First-principles data

[PBEsol] cubic Pr2NiTiO6 (praseodymium nickel titanium oxide) (Fm-3m), P = 12 GPa: lattice parameter a = 7.510 Å, density ρ = 7.594 g/cm³, mean NN distance = 2.029 Å, min. Ni–1NN distance = 1.871 Å, maximum first-shell Ni–neighbour separation r_max = 1.871 Å, relative volume change = -5.319 %
[PBEsol] Cu2In2S3Se (C2), +0.5% uniaxial strain along [010]: lattice parameter a = 12.45 Å, unit cell dimension b = 5.580 Å, c = 5.536 Å, density ρ = 5.123 g/cm³, mean NN distance = 2.346 Å, min. In–1NN distance = 2.493 Å
[PBEsol] Cu3Au-type Au3Li: lattice parameter a = 3.983 Å, density ρ = 15.71 g/cm³, mean NN distance = 2.816 Å [measured: a = 3.973 Å (diffraction)]
[PBE] AgCuNiSn (Pmm2), -3% uniaxial strain along [001]: lattice parameter a = 4.520 Å, unit cell dimension b = 5.522 Å, c = 4.960 Å, density ρ = 9.358 g/cm³, mean NN distance = 2.687 Å, min. Cu–1NN distance = 2.701 Å
[PBE+U] tetragonal V2SeO6 (P4_2/mnm): lattice parameter a = 4.586 Å, c = 9.242 Å
[PBE] Pr3Fe6Zn2 (Im-3m): lattice parameter a = 9.160 Å
[PBE+D3(BJ)] rhombohedral diindium trisulfide (R-3m), biaxial ε∥ = -0.75%, (0001) plane: lattice parameter a = 3.781 Å, c = 26.54 Å, density ρ = 4.940 g/cm³, mean NN distance = 2.576 Å, min. In–1NN distance = 2.515 Å, maximum first-shell In–neighbour separation r_max = 2.818 Å [measured: unstrained In2S3 (β, I41/amd): density = 4.613 g/cm³ (single crystal)]
[PBE] CsCl-type ZnLa (Pm-3m): lattice parameter a = 3.763 Å, density ρ = 6.364 g/cm³, mean NN distance = 3.259 Å [measured: a = 3.76 Å (diffraction)]
[PBE] TiSn3S7Se, sheet: lattice parameter a = 7.352 Å, unit cell dimension b = 12.75 Å, mean NN distance = 2.512 Å, z_max − z_min of the atomic positions = 3.054 Å
[r2SCAN] monoclinic ordered W0.625Mo0.375 (P2), P = 16 GPa: lattice parameter a = 2.695 Å, unit cell dimension b = 8.829 Å, c = 5.165 Å, density ρ = 16.56 g/cm³, mean NN distance = 2.694 Å, min. Mo–1NN distance = 2.692 Å
[rev-vdW-DF2] trigonal ordered WSe1.5Te0.5 (P3m1), ordered P3m1 structure with 24% unlike-atom pairs: lattice parameter a = 3.359 Å, c = 13.35 Å, density ρ = 9.323 g/cm³, mean NN distance = 2.581 Å
[r2SCAN] rhombohedral Bi5Sb3 (bismuth antimonide) (R3m), uniaxially strained by -1.6% along [11-20]: lattice parameter a = 8.939 Å, c = 12.22 Å, density ρ = 8.398 g/cm³, mean NN distance = 2.994 Å, min. Sb–1NN distance = 2.985 Å, maximum first-shell Sb–neighbour separation r_max = 3.007 Å
[PBEsol] monoclinic ordered Sn0.125Ge0.125Si0.75 (Pm), uniaxially strained by +1.5% along [010]: lattice parameter a = 6.814 Å, unit cell dimension b = 4.019 Å, c = 6.827 Å, density ρ = 3.384 g/cm³, mean NN distance = 2.384 Å, min. Ge–1NN distance = 2.409 Å
[PBEsol] hexagonal MgScPtSi (magnesium scandium platinum silicide) (P6_3mc), uniaxially strained by -3% along [1-100]: lattice parameter a = 4.223 Å, c = 8.684 Å, density ρ = 7.093 g/cm³, mean NN distance = 2.608 Å, min. Pt–1NN distance = 2.427 Å, maximum first-shell Pt–neighbour separation r_max = 2.483 Å
[PBEsol] orthorhombic PtSi (Pnma), +3% biaxial strain in the (100) plane: lattice parameter a = 5.436 Å, unit cell dimension b = 3.718 Å, c = 6.101 Å, density ρ = 12.02 g/cm³, mean NN distance = 2.419 Å, min. Pt–1NN distance = 2.419 Å [measured: PtSi (Pnma): a = 5.61, b = 3.6, c = 5.95 Å (powder, X-ray diffraction, on the paper's own axes); unstrained PtSi (Pnma): density = 12.4 g/cm³ (300 K)]
[PBEsol] tetragonal Mn6RuPtN2 (manganese ruthenium platinum nitride) (P4/mmm) (remark: doubtful): lattice parameter a = 3.783 Å, c = 7.662 Å, density ρ = 9.902 g/cm³, mean NN distance = 2.047 Å, min. Mn–1NN distance = 1.898 Å, maximum first-shell Mn–neighbour separation r_max = 1.922 Å
[PBE] monoclinic Si2CO6 (C2), uniaxially strained by -2% along [010]: lattice parameter a = 7.691 Å, unit cell dimension b = 4.782 Å, c = 5.180 Å, density ρ = 2.862 g/cm³, mean NN distance = 1.493 Å, min. O–1NN distance = 1.395 Å
[PBEsol] orthorhombic Mn-Cu-Zn compound Mn3CuZn4 (Cmmm): lattice parameter a = 6.925 Å, unit cell dimension b = 7.694 Å, c = 3.792 Å, density ρ = 8.053 g/cm³, mean NN distance = 2.562 Å
[PBEsol] rhombohedral Ru-Co compound RuCo3 (R-3m): lattice parameter a = 2.534 Å, c = 24.24 Å, density ρ = 10.27 g/cm³, mean NN distance = 2.459 Å
[PBEsol] NiSi (Pmmn): lattice parameter a = 2.956 Å, unit cell dimension b = 3.272 Å, c = 4.676 Å, density ρ = 6.372 g/cm³, mean NN distance = 2.333 Å, closest interatomic contact involving nickel = 2.333 Å [measured: a = 3.027 Å (powder XRD, on the paper's own axes); NiSi (orthorhombic, Pnma): density = 5.92 g/cm³ (theoretical density)]
[PBE] tetragonal Ga2AlP3 (gallium aluminum phosphide) (I-4m2): lattice parameter a = 3.895 Å, c = 16.50 Å, density ρ = 3.442 g/cm³, mean NN distance = 2.382 Å, min. P–1NN distance = 2.380 Å, maximum first-shell P–neighbour separation r_max = 2.388 Å
[PBEsol] indium mononitride: lattice parameter a = 3.539 Å, c = 5.716 Å, density ρ = 6.902 g/cm³, mean NN distance = 2.157 Å [measured: a = 3.548, c = 5.703 Å, density = 6810 kg/m³ (wurtzite, 300 K)]
[PBE+D3(BJ)] monoclinic PtHfS2Se2 (C2/m): lattice parameter a = 12.41 Å, unit cell dimension b = 3.659 Å, c = 5.998 Å, density ρ = 7.843 g/cm³, mean NN distance = 2.485 Å, ∠(a, c) of the conventional cell = 112.1 deg
[PBE] trigonal ordered Hf0.5Zr0.5Mo2N3 (P3m1): lattice parameter a = 2.929 Å, c = 17.34 Å, density ρ = 9.508 g/cm³, mean NN distance = 2.205 Å, min. Mo–1NN distance = 2.176 Å, maximum first-shell Mo–neighbour separation r_max = 2.213 Å